{"compound": "D022 VPt3", "method": "r2SCAN meta-GGA", "lattice parameter along the a axis [Å]": 3.862, "unit cell dimension c [Å]": 7.898, "expt.": "a = 3.846, c = 7.796 Å"}